Computed values

Within DFT (PBEsol), L12 VRh3 is found to have a mean atomic volume of 13 A^3/atom. Experiment gives VRh3 (Pm-3m) a volume of 13.66 Å³/atom (diffraction).
anatase TiO2 (I41/amd) (-1% biaxial strain in the (100) plane) was studied in rigid-ion Morse (force field), where its mean atomic volume equals 11 A^3/atom. As measured, unstrained TiO2 (I41/amd) has a volume of 11.37 Å³/atom (298 K, diffraction).
Mg2SnO4 (Imma) was studied in HSE06 hybrid DFT, where its mean atomic volume equals 11 A^3/atom.
rhombohedral Li4ZnN2 (R-3m) was studied in PBEsol+U, where its mean atomic volume equals 10 A^3/atom.
monoclinic K2ThCu2S4 (C2/m) was studied in r2SCAN meta-GGA, where its mean atomic volume equals 23 A^3/atom.
tetragonal EuAl2GaSi (I4mm) was studied in DFT (PBEsol), where its mean atomic volume equals 19 A^3/atom.
Within r2SCAN+D3(BJ)+SOC, orthorhombic TaPd5 (Cmmm) (+0.8% biaxial strain in the (010) plane) is found to have a mean atomic volume of 15 A^3/atom.
Bi2Se3 (P21/m) (-4.5% biaxial strain in the (100) plane) was studied in SCAN+rVV10, where its mean atomic volume equals 29 A^3/atom. Experiment gives unstrained Bi2Se3 (R-3m) a volume of 28.38 Å³/atom (diffraction).